Simulation summary

[PBEsol] trigonal AlAs4Ga5N2 (P3m1, no. 156): volume = 19 Å³/atom
[r2SCAN] monoclinic Pb5S2Se2Te (C2/m, no. 12): volume = 29 Å³/atom
[Hartree-Fock] rhombohedral AlHgSbSe (R3m, no. 160): volume = 30 Å³/atom
[r2SCAN] trigonal F6NiPt (P312, no. 149): volume = 12 Å³/atom; vs lab value: F6NiPt (R-3): volume 12.00 Å³/atom (diffraction)
[MACE-MPA-0 (machine-learned potential)] tetragonal GePtSi (I-4, no. 82): volume = 18 Å³/atom
[PBEsol] hexagonal In2OSn (P6_3/mmc, no. 194): volume = 20 Å³/atom
[r2SCAN+SOC] monoclinic CHfNbZn (P2/m, no. 10): volume = 15 Å³/atom
[PET-OMat-S (machine-learned potential)] tetragonal CoIn5Y (P4/mmm, no. 123), +0.8% uniaxial strain along [001]: volume = 23 Å³/atom